First-principles data

r²SCAN run on LaInCdTeSe₂ (space group Pm, no. 6) finished: orientationally averaged effective hole mass (harmonic average) = 0.654 mₑ
LDA run on Co₄Ga (space group I4/m, no. 87), no spin finished: N(E) within ~0.4 eV of EF = 1.714 states/eV per atom
LDA run on Li₂Ge₂Se₃ (space group C2/m, no. 12) finished: median optical transition energy = 2.675 eV
PET-OMAD-S (machine-learned potential) run on Zn₄Hg₃Se₃Te₄ (space group R3m, no. 160) finished: K0 = 48 GPa
r²SCAN run on Ti₄RuFe₃ (space group I4/mmm, no. 139), at 4 GPa (remark: doubtful: the average over energy may be far from the value at the Fermi level itself, and can even change the other way) finished: N(E) within ~0.4 eV of EF = 0.300 states/eV per atom
PBEsol run on In2MnHf2S6 (space group C2/m) finished: crystal density = 5.572 g cm⁻³, average nearest-neighbor distance ⟨dNN⟩ = 2.617 Å, unit cell dimension a = 6.234 Å, b lattice parameter = 10.83 Å, c lattice constant = 7.644 Å, cell angle beta (conventional cell) = 105.6 deg
PET-OMat-S (machine-learned potential) run on Al₂SSe₂ (space group I4₁md, no. 109), at 2 GPa finished: volume = 26.3 A^3/atom
LDA run on Mo₄IrCoSi₂ (space group P4̄m2, no. 115) finished: net magnetization = 0.12 Bohr magnetons per atom
OFR2 run on Ni₃FePt₄ (space group P4/mmm, no. 123) (remark: doubtful: it includes the strain energy of another functional's geometry) finished: formation energy = -0.13 eV atom⁻¹
PBEsol run on FeCoPt (space group P6₃/mmc, no. 194), at 6 GPa finished: volume = 12.2 A^3/atom
PBEsol run on Ca₃HgO (space group Pm3̄m, no. 221) (remark: doubtful) finished: speed of sound (shear waves, polycrystal) = 2.599 km/s, Debye temperature from elastic constants = 306.8 K
RS-DDH run on Y₂C₃N₆ (space group C2/m, no. 12) finished: computed smallest direct gap = 4.350 eV
PBEsol run on La₃Au₃Al₄Ga₂ (space group Cm, no. 8), +3.6% shear strain between [001] and [010] finished: computed band gap Eg = 0.00 eV
PBEsol run on chalcopyrite silver indium selenide finished: unit cell dimension a = 6.064 Å, c lattice constant = 11.88 Å, crystal density = 5.785 g cm⁻³, average nearest-neighbor distance ⟨dNN⟩ = 2.608 Å; vs measured: a = 6.102, c = 11.69 Å (chalcopyrite, 298 K), density 5.81 g/cm³ (chalcopyrite, X-ray)
MACE-MPA-0 (machine-learned potential) run on Hf₆VSb₂ (space group P6̄2m, no. 189), at 6 GPa finished: volume = 20.1 A^3/atom
r²SCAN run on Ti₅FeSn₂O (space group Cm, no. 8) finished: N(E) within ~0.2 eV of EF = 0.656 states/eV per atom, DOS spin polarization near EF = -19.04 %, largest on-site spin moment = 2.814 Bohr magnetons
PET-OMAD-S (machine-learned potential) run on YPd₂Zn₃ (space group P6/mmm, no. 191) finished: lowest optical-branch frequency at the BZ center (negative for an imaginary mode) = 81.73 1/cm
PBEsol run on ordered In₀.₂₅Al₀.₇₅Sb₀.₂₅As₀.₇₅ (space group P3m1, no. 156) finished: formation energy = -0.27 eV atom⁻¹
LDA run on HfIrSn (space group Pnma) finished: N(E) within ~0.4 eV of EF = 0.475 states/eV per atom
HSE06 run on Nb6FeRh (space group Pm-3) finished: N(E) within ~0.2 eV of EF = 0.418 states/eV per atom
MACE-MPA-0 (machine-learned potential) run on defect chalcopyrite HgGa2S4 (space group I-4) finished: volume = 23.9 A^3/atom; vs measured: volume 22.21 Å³/atom (diffraction)
r²SCAN run on Cs2NiTe2 (space group C2/m) finished: computed smallest direct gap = 1.171 eV
r²SCAN run on MgTi₃Cu₄ (space group R3̄m, no. 166) finished: N(E) within ~0.2 eV of EF = 0.622 states/eV per atom, DOS spin polarization near EF = -0.93 %, G_Hill = 45.56 GPa, Young's modulus (Voigt–Reuss–Hill average) = 121.6 GPa, C11 = 206.1 GPa, C12 = 91.63 GPa
MN15-L run on Sr₂RhCdN (space group P4/mmm, no. 123), -1% uniaxial strain along [001] finished: N(E) within ~0.2 eV of EF = 0.408 states/eV per atom